{"compound": "zircon-type calcium chromate", "method": "RPBE", "volume [Å³ per atom]": 14.9, "experimental value": "volume = 13.89 Å³/atom (diffraction)"}
{"compound": "titanium disulfide", "space_group": "P-3m1", "method": "r²SCAN+rVV10", "volume [Å³ per atom]": 19.2, "experimental value": "volume = 18.96 Å³/atom (diffraction)"}